formula  space group  case  method  remark  highest phonon wavenumber at q = 0 (without LO–TO splitting) [cm^-1]  experiment
orthorhombic Au2NaKSe2  Amm2  -  GGA-PBEsol  without LO-TO splitting  237  -
GaAl3As2Sb2  P3m1  -  PET-MAD-S 1.6 (machine-learned potential)  without LO-TO splitting  360  -
hexagonal Sc3Si  P63/mmc  -  GGA-PBEsol  without LO-TO splitting  290  -
SrPt2Al9  P6/mmm  -  GGA-PBEsol  without LO-TO splitting  506  -
hexagonal BaSiTeO6  P-6c2  -  vdW-DF2  without LO-TO splitting  728  -
tetragonal V4Ta2ZrHfGe4  I4mm  -  GGA-PBEsol  without LO-TO splitting  334  -
tetragonal Al3Rh2Mn  P4/mmm  +1.5% biaxial strain in the (001) plane  HSE  without LO-TO splitting  385  -
half-Heusler CoTiSb  -  -1% uniaxial strain along [110]  r²SCAN  without LO-TO splitting  266  unstrained CoTiSb (half-Heusler, F-43m): highest zone-centre phonon 264 cm⁻¹ (300 K, Raman spectroscopy)
tetragonal Cr2La2O3S2  I4/mmm  -  r²SCAN  not the ground state; without LO-TO splitting  472  -
rhombohedral LaLi2O6I  R-3  at 8 GPa  r²SCAN  without LO-TO splitting  775  -
orthorhombic Ga2BP3  Cmc21  -0.75% uniaxial strain along [010]  r²SCAN  without LO-TO splitting  703  -
monoclinic KRbS6  C2/m  -  GGA-PBEsol  without LO-TO splitting  662  -